Calculated properties

Q: What does r²SCAN give for Al1 As6 Ga5 [P-4m2] (at 6 GPa)?
A: The lattice parameter along the a axis is 3.917 Å, the c-axis length is 16.61 Å, the mass density is 5.377 g/cm3, the mean NN distance is 2.397 Å and the ⟨d<sub>NN</sub>⟩ (Ga site, 4-fold coordination) is 2.398 Å.

Q: What does SCAN give for SbTe4 [P4/mcc] (remark: doubtful)?
A: The electronic DOS in a window of about ±0.2 eV centered on the Fermi energy is 0.357 states/eV per atom.

Task: estimate the GGA-PBE result for Co1 Pd1 [Pm-3m].
Answer: electronic DOS in a window of about ±0.2 eV centered on the Fermi energy 1.611 states/eV per atom, average electron speed at the Fermi level 2.432 10⁵ m/s, spin polarisation in the vicinity of the Fermi level -87.95 %, largest atomic spin magnetic moment 2.027 Bohr magnetons and total energy with respect to the P3m1 structure 121.7 meV atom⁻¹
When Co1 Pd1 (alloy, Fm-3m) is measured, the ordered moment is 2 μB (for Co, neutron diffuse scattering).

Q: What does GGA-PBE give for Ge1 Ni4 Si3 [Pm] ((001) plane strained biaxially by -0.75%)?
A: The volume is 12.5 Å^3/atom.

Task: estimate the MACE-MPA-0 (machine-learned potential) result for Ba3 O9 Sn1 Ti2 [Pmm2] (remark: without LO-TO splitting).
Answer: highest Γ-point phonon frequency 673 cm⁻¹

Q: What does LDA give for Al4 Ga1 P5 [Imm2] (under uniaxial strain of +1% in the [010] direction, other dimensions fixed) (remark: doubtful)?
A: The electron effective mass is 0.33 mₑ.

Q: What does MACE-MPA-0 (machine-learned potential) give for MnFePtNi [Pmm2] (-1.5% biaxial strain in the (001) plane)?
A: The strain energy E<sub>s</sub> is 6.663 meV atom⁻¹ and the ⟨σ<sub>∥</sub>⟩ (tension positive) is -5.395 GPa.

Q: What does HSE06@PBE give for orthorhombic silicon(IV) selenide?
A: The theoretical bandgap energy is 2.60 eV.
As measured, SiSe2 (phase not stated) has a band gap of 2.4 eV.

Q: What does SevenNet-0+D3(BJ) (machine-learned potential) give for Li6Hf2O7 [C2/c] (+2.4% uniaxial strain along [100])?
A: The strain energy E<sub>s</sub> is 3.291 meV atom⁻¹ and the uniaxial stress σ (positive in tension) is 4.285 GPa.

Q: What does SevenNet-l3i5 (machine-learned potential) give for Nb1 O4 Ta1 [Cmmm]?
A: The enthalpy of formation is -2.51 eV atom⁻¹.

Q: What does PET-MAD-S 1.6+D3(BJ) (machine-learned potential) give for wurtzite indium monophosphide (remark: without LO-TO splitting)?
A: The highest Γ-point phonon frequency is 329 cm⁻¹.
In experiments on InP (zinc blende (B3), F-43m), the highest zone-centre phonon is 306.9 cm⁻¹ (confocal micro-Raman).

Q: What does HSE06@PBE give for BaTaSbO6 [F-43m]?
A: The theoretical direct band gap is 4.562 eV.

Task: estimate the GGA-PBE result for Al2 Pt1 Ti1 [Fm-3m] (lattice fixed to that of TiNiAl<sub>2</sub>).
Answer: elastic stiffness coefficient c<sub>12</sub> 158.5 GPa, elastic stiffness coefficient c<sub>44</sub> 106.3 GPa, largest atomic spin magnetic moment 1.375 Bohr magnetons, VRH Poisson's ratio 0.323, longitudinal wave speed c<sub>L</sub> in a polycrystal 5.791 km s⁻¹ and transverse acoustic velocity v<sub>T</sub> in polycrystalline form 2.964 km s⁻¹

Q: What does GGA-PBEsol give for a freestanding sheet of tin(II) oxide?
A: The conduction band minimum below the vacuum level is 2.81 eV.

Q: What does r2SCAN+D3(BJ) give for B1 Ga1 N1 P1 [R3m]?
A: The volume is 11.7 Å^3/atom.

Task: estimate the LDA result for Si8 Ti3 V1 [Amm2] ((001) plane strained biaxially by -2.4%).
Answer: volume 13.0 Å^3/atom

Task: estimate the GGA-PBE result for Nb1 O9 Rb3 Ta2 [P-3m1].
Answer: mass density 7.024 g/cm3, mean NN distance 2.203 Å, lattice parameter along the a axis 5.755 Å, c-axis length 7.048 Å and ⟨d<sub>NN</sub>⟩ (Rb site, 12-fold coordination) 2.878 Å

Q: What does PET-OMat-S (machine-learned potential) give for a sheet of VS2?
A: The in-plane ⟨Y<sub>2D</sub>⟩ is 85.62 N/m.

Task: estimate the GW (G0W0 from PBE) result for Al3 As1 P1 Sb1 [P3m1] (under +1.5% shear between [0001] and [11-20]).
Answer: theoretical bandgap energy 1.02 eV

Task: estimate the GGA-PBEsol result for La1 Te3 Y1 [P3m1].
Answer: volume 33.6 Å^3/atom

Task: estimate the PET-OMat-S (machine-learned potential) result for lonsdaleite elemental silicon ([1-100] axis strained uniaxially by -0.5%).
Answer: softest optical mode frequency at q = 0 (negative if unstable) 116.7 cm⁻¹

Task: estimate the BLYP result for In2Ga3AlN6 [Cm] (+1.5% biaxial strain in the (100) plane).
Answer: electron effective mass 0.12 mₑ

Q: What does GGA-PBEsol give for tetragonal SrTiO3 [I4/mcm] (-1.5% biaxial strain in the (001) plane)?
A: The theoretical bandgap energy is 2.04 eV.
In experiments on unstrained SrTiO3 (perovskite, I4/mcm), the band gap is 3.22 eV (single crystal, 8 K, photoluminescence).

Q: What does HSE06@PBE give for Li2 O6 Sb1 Ta1 [R3]?
A: The theoretical bandgap energy is 4.77 eV.